triclinic C$_{16}$Ge$_2$K$_6$N$_{18}$Pt$_3$ (P1), far configuration by PBEsol -> pair association energy (negative favors association) -0.909 eV
orthorhombic CrN$_4$Ti$_3$ (Cmmm) by PBEsol -> magnetic moment per atom 0.1 μ_B/atom
orthorhombic PbS$_2$SeSn$_2$ (Cmc2$_1$) by PET-MAD-S 1.6 (machine-learned potential) -> atomic volume 28 Å³/atom
Ta3WMo8 (Immm), (001) surface, 14.3 Å film by SCAN+rVV10 -> density of states within about 0.2 eV of the Fermi energy 0.655 states/eV per atom
orthorhombic Al$_6$Ru (Cmcm), Ru-site Co (Co$_{Ru}$), on 1 of 4 sublattice sites by HSE06 -> substitution energy 2.0 eV
Mg2Cd4SSe5 (Pm) by PBEsol -> calculated widest DOS gap near the Fermi level E$_F$ 1.055 eV, calculated occupied-unoccupied gap 1.055 eV
trigonal MoTa$_3$W$_2$ (P3m1) by EAM (force field) (remark: without LO-TO splitting) -> highest phonon wavenumber at q = 0 (without LO–TO splitting) 212 cm^-1
tetragonal Ir$_4$Mo$_5$Rh (P4/mmm) by r2SCAN -> density of states within about 0.4 eV of the Fermi energy 0.575 states/eV per atom
triclinic RhW (P$\bar{1}$) by r2SCAN -> unit-cell edge length a 2.744 angstrom, b-axis lattice constant 4.428 angstrom, c-axis length 4.814 angstrom, D$_{calc}$ 16.29 g/cm^3, mean nearest-neighbour (NN) spacing 2.704 angstrom, mean interatomic distance between rhodium and its 12 nearest neighbouring atoms 2.746 angstrom
tetragonal Hf$_3$Pd$_5$(110) surface (P4/mmm), film 9.6 angstroms in thickness by WC -> density of states within about 0.2 eV of the Fermi energy 0.617 states/eV per atom
Cu2Al3 (P-3m1), Sn substituting for Al (6-fold site), 1 in 18 by r2SCAN -> unit-cell edge length a 4.136 angstrom, c-axis length 5.021 angstrom, average nearest-neighbor distance at the 6-coordinate dopant site 2.610 angstrom, change in average atomic volume 2.327 %
monoclinic Al$_2$Ga$_2$InSb$_5$(010) surface (Cm), film 6.6 angstroms in thickness by HISS (remark: doubtful: it includes the strain energy of another functional's geometry) -> γ$_{surf}$ 0.6 J/m2
cubic HfPdZn$_2$(110) surface (F$\bar{4}$3m), film 8.9 angstroms in thickness by LDA (remark: doubtful: it includes the strain energy of another functional's geometry) -> γ$_{surf}$ 1.8 J/m2
tetragonal LaPSc (I4/mmm) by HISS+SOC -> calculated energy band gap 0.0 eV
tetragonal NbRu$_4$Y$_3$(110) surface (P4/mmm), film 9.3 angstroms in thickness by PBEsol -> density of states within about 0.2 eV of the Fermi energy 0.922 states/eV per atom
perovskite BaO$_3$Sn by rigid-ion Morse (force field) -> Hill shear modulus 92.23 GPa, VRH-averaged elastic modulus E 230.7 GPa, elastic constant C$_{11}$ 267.3 GPa, elastic constant C$_{12}$ 97.52 GPa, elastic constant C$_{44}$ 97.49 GPa, ν (Hill average) 0.251 [experiment: shear modulus = 99.9 GPa (cubic, ceramic, 298 K, about 95% dense), Young's modulus = 244 GPa (ceramic, 298 K, 95% dense), Poisson's ratio = 0.221 (polycrystal, 95% dense, ultrasonic pulse-echo)]
Ir2AuZn3 (P4/mmm), (110) surface, 8.7 Å film by PBEsol -> density of states within about 0.2 eV of the Fermi energy 0.578 states/eV per atom
Pb5S2SeTe2 (Imm2) by PBEsol (remark: without LO-TO splitting) -> highest phonon wavenumber at q = 0 (without LO–TO splitting) 187 cm^-1
OSn, O-site N (N$_{O}$) in a sheet, x_N = 25% by LDA -> workfunction 5.1 eV
orthorhombic Au$_2$BiSr$_2$(110) surface (Cmmm), film 13.5 angstroms in thickness by r2SCAN (remark: doubtful) -> workfunction 2.6 eV
hexagonal GeSe (P6$_3$/mmc) by HSE06 -> calculated energy band gap 0.0 eV [experiment: GeSe (Pnma): band gap = 1.0 eV (single crystal, optical absorption)]
tetragonal Al$_3$Co$_2$Cu(101) surface (P4/mmm), film 10.8 angstroms in thickness by MACE-MPA-0 (machine-learned potential) -> γ$_{surf}$ 2.2 J/m2
tetragonal As$_2$Pd$_7$Zr(100) surface (I4/mmm), film 4.0 angstroms in thickness by HSE06 (remark: doubtful: it includes the strain energy of another functional's geometry) -> γ$_{surf}$ 1.2 J/m2
ε-FeSi-type NiSi, Ni-site Cu (Cu$_{Ni}$), on 1 of 16 sublattice sites by r2SCAN (remark: doubtful: the average over energy may be far from the value at the Fermi level itself, and can even change the other way) -> density of states within about 0.4 eV of the Fermi energy 0.353 states/eV per atom
perovskite GaLuO$_3$(100) surface (Pnma), film 11.0 angstroms in thickness by LDA -> calculated energy band gap 2.5 eV
PdNi2 (P-3m1), (0001) surface, 12.4 Å film by r2SCAN -> calculated energy band gap 0.0 eV
Mo4Al3 (I4/mmm), W substituting for Mo (next to 6 Al and 8 Mo), 1 in 20 by r2SCAN -> substitution energy 0.3 eV
ScSnSbTe4 (Cm) by r2SCAN+rVV10 -> electron band mass 0.27 m₀
monoclinic GaMg$_4$Sn$_3$Sr$_4$ (Pm) by SCAN+rVV10 -> calculated energy band gap 0.0 eV
HfFe4Pd (F-43m), neutral Hf-on-Pd antisite, 24-atom cell by v2-sregTM -> density of states within about 0.4 eV of the Fermi energy 0.857 states/eV per atom, degree of spin polarisation around E$_F$ -27.75 %, total spin magnetic moment of the cell 31.72 Bohr magnetons, largest local magnetic moment (spin contribution) 2.169 Bohr magnetons
CuPt-ordered AsGa$_2$P(11$\bar{2}$0) surface (R3m), film 7.8 angstroms in thickness by LDA -> calculated energy band gap 1.0 eV [experiment: bulk AsGa2P (alloy, F-43m): band gap = 2.0 eV (300 K)]
hexagonal GeMnSc(10$\bar{1}$0) surface (P$\bar{6}$2m), film 5.6 angstroms in thickness by PBEsol -> calculated energy band gap 0.0 eV